Task: estimate the HSE06@PBE result for GeSiO4 (space group P2_1, monoclinic).
Answer: calculated bandgap 6.26 eV

Task: estimate the HSE06@PBE result for a 2D sheet of InTe (indium(II) telluride).
Answer: calculated bandgap 1.90 eV

Q: What does mBJ give for GeSi2N4 (space group Cc, monoclinic) (under uniaxial strain of +0.8% in the [100] direction)?
A: The calculated bandgap is 4.42 eV.

Q: What does HSE06 hybrid DFT give for wurtzite GaSb (space group P63mc) (at 2 GPa)?
A: The calculated bandgap is 0.84 eV.
As measured, GaSb (P63mc) has a band gap of 0.84 eV (nanostructure, monochromated valence EELS onset).